Calculated properties

sodium lead cadmium oxide Na$_{2}$PbCd$_{3}$O$_{6}$ (#151)
functional: HSE
V/N: 13.0 A^3/atom

scandium gallium oxide ScGa$_{3}$O$_{5}$ (#12)
functional: HSE
V/N: 13.4 A^3/atom

SnPbGeTe$_{3}$ (#8)
functional: r²SCAN
V/N: 32.4 A^3/atom

Co$_{4}$B$_{6}$O$_{13}$ (#217)
functional: r2SCAN+U
V/N: 9.1 A^3/atom
measured: volume = 9.11 Å³/atom (diffraction)